| formula | symmetry | case | theory | remark | result | expt. |
|---|---|---|---|---|---|---|
| Zn4S3O | Cm, No. 8 | - | PBE+D3(BJ) | - | reciprocal of the direction-averaged inverse hole effective mass 0.394 m₀ | - |
| Hf2GaLiO6 | Pmm2, No. 25 | - | GGA-PBEsol | doubtful | reciprocal of the direction-averaged inverse hole effective mass 3.687 m₀ | - |
| ordered Sn0.5Si0.5C | P-4m2, No. 115 | under uniaxial strain of +0.8% in the [100] direction | GGA-PBE | - | reciprocal of the direction-averaged inverse hole effective mass 0.367 m₀; strain energy E_s 0.742 meV per atom; longitudinal stress in uniaxial tension (+) or compression (−) 2.444 GPa | - |
| AuCs3Te | P63/mmc, No. 194 | - | r²SCAN | - | reciprocal of the direction-averaged inverse hole effective mass 2.921 m₀ | - |
| ordered Ge0.9Si0.1 | R3m, No. 160 | - | LDA | doubtful: the gap is so narrow that the bands may be inverted | reciprocal of the direction-averaged inverse hole effective mass 0.044 m₀ | - |
| ideal β-cristobalite silicon(IV) oxide | - | under uniaxial strain of +3.6% in the [001] direction | GLLB-SC | doubtful | reciprocal of the direction-averaged inverse hole effective mass 1.706 m₀ | - |
| hexagonal trilithium antimonide | P63/mmc, No. 194 | - | PBE+D3 | - | reciprocal of the direction-averaged inverse hole effective mass 0.418 m₀ | - |
| ordered Ge0.25Si0.75O2 | P2/m, No. 10 | in the unit cell of SnSi3O8 | GGA-PBE | - | reciprocal of the direction-averaged inverse hole effective mass 1.396 m₀; G_H 143.4 GPa; Young's modulus (Voigt–Reuss–Hill average) 335.7 GPa; Poisson's ratio from the Hill-averaged bulk and shear moduli 0.171; longitudinal wave velocity of the polycrystalline aggregate 9.123 km/s | - |
| ordered Sn0.5Ge0.5N | Ima2, No. 46 | - | GGA-PBE | - | reciprocal of the direction-averaged inverse hole effective mass 0.637 m₀ | - |
| ThO2 | Fm-3m | +2% biaxial strain in the (001) plane, other dimensions held | LDA | doubtful | reciprocal of the direction-averaged inverse hole effective mass 1.271 m₀ | - |
| Rb4GeS4 | P-43m, No. 215 | (001) plane strained biaxially by -4.5% | GGA-PBEsol | doubtful | reciprocal of the direction-averaged inverse hole effective mass 5.385 m₀ | - |
| tungsten(IV) sulfide | P63/mmc, No. 194 | under uniaxial strain of +0.75% in the [1-100] direction | PBE+D3(BJ) | - | reciprocal of the direction-averaged inverse hole effective mass 0.622 m₀; strain energy E_s 0.704 meV per atom; longitudinal stress in uniaxial tension (+) or compression (−) 1.803 GPa | WS2 (single layer, P63/mmc): hole mass 0.4 m_e (monolayer, film, 110 K, ARPES) |
| BaCu2O2 | I41/amd | -3% biaxial strain in the (100) plane | GGA-PBE | - | reciprocal of the direction-averaged inverse hole effective mass 0.847 m₀; strain energy E_s 15.35 meV per atom | - |
| CdCaC2O6 | R-3, No. 148 | - | WC | - | reciprocal of the direction-averaged inverse hole effective mass 2.086 m₀ | - |
| MnBiS3 | C2/m, No. 12 | (010) plane strained biaxially by +1.5% | LDA | - | reciprocal of the direction-averaged inverse hole effective mass 0.701 m₀; maximum local spin moment 2.926 μB | - |
| ZnMg2O3 | P-3m1, No. 164 | +1.6% [1-100] uniaxial strain, lateral dimensions fixed | r²SCAN | - | reciprocal of the direction-averaged inverse hole effective mass 1.161 m₀; strain energy E_s 2.327 meV per atom; longitudinal stress in uniaxial tension (+) or compression (−) 5.177 GPa | - |